DFT results

r2SCAN meta-GGA gives Li2ZnGeSe4 (Pc) a lattice constant a of 6.592 Å, a lattice constant b of 6.886 Å and a lattice constant c of 10.56 Å. Measurements on Li2ZnGeSe4 (Pc) find a = 6.551, b = 6.859 Å (single crystal, 296 K, single-crystal X-ray diffraction, on the paper's own axes).